DFT results

We ran r²SCAN on HgNa<sub>2</sub>Br<sub>2</sub>I<sub>2</sub> (space group No. 1) (in the Ag<sub>2</sub>HgBr<sub>2</sub>I<sub>2</sub> lattice) and found that its calculated smallest direct gap is 2.512 eV.
When ordered W<sub>0.5</sub>Mo<sub>0.5</sub>S<sub>2</sub> (space group No. 187) (uniaxial strain ε = -2% along [11-20]) is calculated with revPBE0, the calculated smallest direct gap is 2.808 eV. As measured, unstrained W0.5Mo0.5S2 (alloy, 2H, P63/mmc) has a smallest direct gap of 1.94 eV (80 K, reflectance spectroscopy).
When ordered HfS<sub>0.5</sub>Se<sub>1.5</sub> (space group No. 6) is calculated with DD-RSH-CAM+SOC, the calculated smallest direct gap is 1.367 eV. Measurements on HfS0.5Se1.5 (alloy, P-3m1) find a band gap of 1.35 eV (300 K, optical absorption edge).
We ran HSE on Mg<sub>2</sub>SrCs<sub>2</sub>S<sub>4</sub> (space group No. 12) (under biaxial strain of +1.6% in the (001) plane) and found that its calculated smallest direct gap is 3.695 eV, its energy relative to the unstrained cell is 2.917 meV/atom and its mean in-plane stress, positive in tension is 0.950 GPa.